First-principles data

We ran PET-OMat-S (machine-learned potential) on aluminum indium gallium arsenide (AlInGaAs₃) (space group Cc, no. 9) and found that its polycrystalline longitudinal sound velocity is 4.624 km/s, its transverse acoustic velocity v_T in polycrystalline form is 2.625 km/s and its Θ_D (elastic) is 295.3 K.
When silver tantalum sulfide (AgTaS₃) (space group Cmcm, no. 63) is calculated with DFT (r2SCAN), the volume per atom is 18.6 Å^3/atom. Measurements on it find a volume of 18.39 Å³/atom (diffraction).
We ran DFT-PBE on a neutral Ge vacancy (site 4 of 4) in Ti9WGe6 (space group Amm2) (32-atom cell) and found that its mean density of states in a window of roughly ±0.4 eV centred on E_F is 0.834 states/eV per atom.
We ran SevenNet-l3i5 (machine-learned potential) on yttrium titanium oxide (YTi₃O₆) (space group R3, no. 146) and found that its Voigt–Reuss–Hill shear modulus is 45.42 GPa, its Hill-averaged Young's modulus is 125.1 GPa, its highest Γ-point phonon frequency of the simulation cell is 484.2 cm⁻¹, its enthalpy of mixing ΔH_mix from the R3̄c end members Y₂O₃ and Ti₂O₃ is 62.02 meV atom⁻¹, its VRH Poisson's ratio is 0.377 and its polycrystalline longitudinal sound velocity is 6.970 km/s.
When a thin film exposing the (112̄0) face of strontium digermanide (thickness ≈ 8 Å, La substituted for the outermost Sr) is calculated with rSCAN, the mean density of states in a window of roughly ±0.2 eV centred on E_F is 0.496 states/eV per atom.
When the (010) face of sodium indium cobalt oxide (Na₃In₂CoO₆) (space group C2/m, no. 12) (9.4 Å slab) is calculated with DFT (r2SCAN), the IP is 4.09 eV.
We ran DFT-PBEsol on the (001) face of ullmannite (nickel antimony sulfide) (11.7 Å slab) and found that its surface formation energy is 0.64 J m⁻².
We ran DFT-PBE on a NaCl-type barium telluride(110) slab (12.5 Å slab) and found that its IP is 3.85 eV. As measured, BaTe (cubic, Fm-3m) has an ionisation energy of 4.8 eV (298 K, photoelectric threshold).
We ran HSE06@PBE on a 2D slab of Ga₂TeSe (space group P6₃mc, no. 186) (3 ML) (remark: doubtful) and found that its conduction band minimum below the vacuum level is 3.55 eV.
When a neutral Se vacancy in WVS3Se (space group P3m1) (24-atom cell) is calculated with vdW-DF, the mean density of states in a window of roughly ±0.4 eV centred on E_F is 0.342 states/eV per atom, the spin polarization near the Fermi level is -31.13 %, the total spin magnetic moment of the cell is 3.298 μB and the maximum site-projected spin moment is 0.875 μB.
When ZnSiO3 (space group Ibam) is calculated with PBE+D3(BJ) (remark: doubtful: it includes the strain energy of another functional's geometry), the formation enthalpy is -2.10 eV per atom. As measured, ZnSiO3 (phase not stated) has a formation enthalpy of -1260 kJ/mol (298 K).
We ran DFT (LDA) on a marcasite-type nickel diantimonide(100) slab (5.2 Å slab) (remark: doubtful: it includes the strain energy of another functional's geometry) and found that its surface formation energy is 1.52 J m⁻².
We ran DFT-PBEsol on a Pb₄SSeTe₂(010) slab (space group C2/m, no. 12) (6.6 Å slab) and found that its surface formation energy is 0.54 J m⁻².
When a 2D slab of hafnium zirconium selenide (HfZrSe₆) (space group Pm, no. 6) (2 ML) is calculated with PBE+D3(BJ), the calculated band gap E_g is 0.00 eV.
When SrCa5SnGeO2 (space group Amm2) is calculated with DFT-PBEsol (remark: doubtful), the Voigt–Reuss–Hill shear modulus is 48.36 GPa, the Hill-averaged Young's modulus is 113.8 GPa, the VRH Poisson's ratio is 0.177, the polycrystalline longitudinal sound velocity is 5.631 km/s, the transverse acoustic velocity v_T in polycrystalline form is 3.527 km/s and the Θ_D (elastic) is 413.7 K.
We ran HSE06@PBE on the (100) face of gallium aluminum arsenide (Ga₄AlAs₅) (space group Imm2, no. 44) (8.1 Å slab) and found that its IP is 5.41 eV.